When GaAgO2 (Pna21) is measured, the band gap is 2.19 eV (powder). Calculations on 2H-GaAgO2 (P63/mmc) with DFT (r2SCAN) yield a theoretical smallest direct gap of 2.318 eV.